Calculated properties

CuPbSrO2F2 in Cmcm by SevenNet-0 (machine-learned potential) -> E_form -2.0 eV per atom
cobalt monogermanide (CoGe) in P63/mmc, initialized in the wurtzite phase by hybrid DFT (HSE06) -> mean density of states in a window of roughly ±0.2 eV centred on EF 0.559 states/eV per atom, average Fermi velocity 5.011 10⁵ m/s
BiGaSe2Te in P3m1, +1.6% (0001) biaxial strain by DFT (r2SCAN) -> mean density of states in a window of roughly ±0.2 eV centred on EF 0.051 states/eV per atom
Hg5Se4Te in R3m by PET-MAD-S 1.6 (machine-learned potential) -> lowest zone-centre optic mode frequency (negative when imaginary) 16.00 cm-1
intermetallic PtCu in Pm-3m by hybrid DFT (HSE06) -> mean density of states in a window of roughly ±0.2 eV centred on EF 0.391 states/eV per atom, average Fermi velocity 7.813 10⁵ m/s
SiPd2 in I4/mmm, applied [100]–[001] shear of +1.12% by WC -> mean density of states in a window of roughly ±0.2 eV centred on EF 0.354 states/eV per atom, energy difference ΔE with respect to the unstrained lattice 0.396 meV per atom, stress in shear 0.824 GPa
intermetallic MnFeCo3Ni3 in P4mm, +2.4% (001) biaxial strain by DFT-PBEsol -> mean density of states in a window of roughly ±0.2 eV centred on EF 1.157 states/eV per atom, spin polarization ratio near the Fermi energy -4.80 %, maximum spin magnetic moment on a single atom 2.662 Bohr magnetons, energy difference ΔE with respect to the unstrained lattice 8.474 meV per atom, mean in-plane stress σ∥ (positive = tensile) 5.420 GPa
CsZnIrCl6 (cesium zinc iridium chloride) in P312 by HLE17 (remark: doubtful) -> CBM effective mass 5.24 mₑ
TiWCSi in R3m by PET-MAD-S 1.6 (machine-learned potential) -> elastic stiffness c44 109.6 GPa, νH 0.292, longitudinal sound speed in the polycrystalline material 6.112 km s⁻¹, polycrystalline shear wave velocity 3.312 km s⁻¹, θD^el 469.5 K
TaNbN2 (tantalum niobium nitride) in Imm2 by AM05 -> mean density of states in a window of roughly ±0.2 eV centred on EF 0.076 states/eV per atom
intermetallic Sc5Rh4Cu in P4/mmm, in the Sc5Co4Cu lattice by DFT (r2SCAN) -> mean density of states in a window of roughly ±0.2 eV centred on EF 0.379 states/eV per atom
WV2SnS8 (tungsten vanadium tin sulfide) in P2/m by r²SCAN+D3(BJ) (remark: doubtful) -> VRH shear modulus G 26.27 GPa, E_Hill 63.95 GPa, νH 0.217
Pb3CdSnS5 in R3m by hybrid DFT (HSE06) -> E_form -0.5 eV per atom
BaAg2ZnSb (barium silver zinc antimonide) in Imm2 by DFT (r2SCAN) -> volume per atom 25 Å3/atom
Cu2FeAlO4 in P-31m by MACE-MPA-0 (machine-learned potential) -> polycrystalline shear wave velocity 3.310 km s⁻¹, θD^el 491.2 K
C10H8N2S2 in P21/c by HISS -> calculated direct gap Eg,dir 4.323 eV, directionally averaged hole effective mass (harmonic mean) 1.258 mₑ
GeSn2 in P-3m1 by DFT (r2SCAN) -> volume per atom 31 Å3/atom
intermetallic TiV5 in Cmmm by hybrid DFT (HSE06) -> E_form 0.0 eV per atom
Zr2Ni2GeSb in I-42d by MACE-MPA-0 (machine-learned potential) -> lowest zone-centre optic mode frequency (negative when imaginary) 121.6 cm-1
HgBeGeSe4 in I-4 by DFT-PBEsol (remark: doubtful) -> orientationally averaged electronic relative permittivity εr,∞ 10.02, isotropically averaged refractive index n(λ → ∞) 3.165
UAsSe in P4/nmm by PET-OMat-S (machine-learned potential) -> volume per atom 22 Å3/atom; vs lab value: volume = 22.11 Å³/atom (diffraction)
PuSi in Fm-3m by DFT (r2SCAN) (remark: not the ground state) -> E_form -0.2 eV per atom
MgMnIn4Se8 in R3m by PET-OMat-S (machine-learned potential) (remark: not the ground state) -> lowest zone-centre optic mode frequency (negative when imaginary) 36.50 cm-1
intermetallic CoNi3Au2Sn8 in Pm, in the CoPd3Au2Sn8 lattice by DFT-PBEsol -> mean density of states in a window of roughly ±0.4 eV centred on EF 0.458 states/eV per atom